Simulation summary

r²SCAN gives TiTaN2 [R-3m] a bulk modulus B0 of 318 GPa.

r²SCAN predicts that Pr5GeSi2 [I4/mcm] has a bulk modulus B0 of 58 GPa.

r²SCAN predicts that Cu2InAlSeS3 [P1] has a bulk modulus B0 of 76 GPa.

r²SCAN predicts that Fe4Si [I4/m] (no spin) has a bulk modulus B0 of 294 GPa.

r2SCAN+U gives Li4V3OF11 [P1] a bulk modulus B0 of 68 GPa.

r²SCAN predicts that Ca3CdO4 [Pmmn] has a bulk modulus B0 of 98 GPa.

r²SCAN gives PbHg2SiP4 [No. 82] a bulk modulus B0 of 68 GPa.

r²SCAN predicts that Ga3Sc10Sb3 [No. 189] has a bulk modulus B0 of 80 GPa.

r²SCAN gives GaFe3Er2 [No. 166] a bulk modulus B0 of 94 GPa.

r2SCAN+rVV10 predicts that Cu4TiTe4 [I-42m] has a bulk modulus B0 of 62 GPa.

r²SCAN predicts that magnesium ferrite [No. 227] has a bulk modulus B0 of 173 GPa. Measurements on it find a bulk modulus of 170.5 GPa (spinel, 300 K, powder XRD equation of state).

r2SCAN+U gives MnBF5 [No. 15] a bulk modulus B0 of 25 GPa.

r²SCAN predicts that Be3Si9B36C [No. 160] has a bulk modulus B0 of 165 GPa.

GGA-PBEsol gives ScTaRu2 [Fm-3m] a bulk modulus B0 of 224 GPa.

r2SCAN+rVV10 gives wittichenite Cu3BiS3 a bulk modulus B0 of 47 GPa.

r²SCAN predicts that PtMgO3 [No. 148] has a bulk modulus B0 of 177 GPa.